Computed values

MoF5 [C2/m]; PBE0 (remark: it relaxed far from the starting structure); total magnetic moment per atom 0.00 μ_B/atom
hexagonal MnPtGa [P6_3/mmc, No. 194]; r²SCAN+D3; total magnetic moment per atom 1.35 μ_B/atom [experiment: saturation moment per atom 0.8767 μB (Ni2In type, powder, 4 K, VSM magnetometry)]
iseite (Mn2Mo3O8); r²SCAN+rVV10; total magnetic moment per atom 0.00 μ_B/atom
CrSb2 [Pnnm]; revTPSS (remark: in its own antiferromagnetic order); total magnetic moment per atom 0.00 μ_B/atom [experiment: CrSb2 (I4/mcm): saturation moment per atom 0.4 μB (saturation moment)]
Rh2Si [Pnma]; HSEsol; total magnetic moment per atom 0.11 μ_B/atom
CdCl2-type NiI2; revPBE (remark: it relaxed far from the starting structure); total magnetic moment per atom 0.67 μ_B/atom
CuMnO2 [C2/m, No. 12]; rVV10 (remark: in its own antiferromagnetic order); total magnetic moment per atom 0.00 μ_B/atom
AlB2-type UB2; r²SCAN+D3; total magnetic moment per atom 0.38 μ_B/atom